DFT results

## Sc3InAl2N6 (Pmmm)
PBEsol results
hole mass (harmonic mean over directions): 0.385 m_e
shear modulus (Hill average): 152.2 GPa
Young's modulus (Hill average): 369.1 GPa
Poisson's ratio (Hill average): 0.212
longitudinal speed of sound in a polycrystal: 9.064 km/s

## RbCsCd2As2 (#164)
HSE06 results
remark: without LO-TO splitting
highest zone-center phonon frequency: 190 cm-1

## BiCuO2 (#194)
r²SCAN results
computed smallest direct gap: 1.552 eV

## Sn3PO4F3 (#146)
PBEsol results
volume: 17 Å³/atom
experiment: volume 17.34 Å³/atom (diffraction)

## SnSb2As (Pmm2)
PET-MAD-S 1.6 (machine-learned potential) results
remark: doubtful: the cell and its end members may not have kept one structure
energy of mixing from SnSb3 and SnAs3 in the Pmm2 structure: 6.930 meV/atom

## LaYO2 (#166)
SevenNet-0+D3(BJ) (machine-learned potential) results
volume: 20 Å³/atom

## CdI2-type SiS2, uniaxial [11-20] strain of +2.25%, laterally clamped
PET-OMAD-S+D3(BJ) (machine-learned potential) results
remark: without LO-TO splitting
highest zone-center phonon frequency: 568 cm-1
experiment: unstrained SiS2 (bulk chain structure of edge-sharing tetrahedra, Ibam): highest zone-centre phonon 630 cm⁻¹ (Raman)

## Rb2NaInI4 (#10)
PET-OMat-S (machine-learned potential) results
formation energy: -1.3 eV/atom

## AuMgBi (R-3m)
PET-OMat-S (machine-learned potential) results
shear modulus (Hill average): 15.60 GPa
Young's modulus (Hill average): 43.20 GPa
Poisson's ratio (Hill average): 0.384
longitudinal speed of sound in a polycrystal: 2.983 km/s
transverse speed of sound in a polycrystal: 1.294 km/s
elastic Debye temperature: 147.7 K

## Ca2Zn4S5Se (#156)
r²SCAN results
mean electronic relative permittivity: 4.951
long-wavelength refractive index (mean over directions): 2.225

## PtCu (#123)
HSE06 results
computed band gap: 0.0 eV

## Bi4Se4IBr3 (Cm)
rVV10 results
bulk modulus: 23 GPa

## SrCa2Mg6Sb6 (#162)
vdW-DF2 results
mean electron effective mass: 0.31 m_e

## AgAlO2 (#194)
PBEsol results
formation energy: -2.0 eV/atom

## AgLi2LaP2 (#164)
SCAN0 results
computed band gap: 1.7 eV

## Nb5Mo3 (#123), (100) biaxial strain, ε = -2%
SevenNet-l3i5 (machine-learned potential) results
energy relative to the unstrained cell: 9.052 meV/atom
mean in-plane stress, positive in tension: -4.096 GPa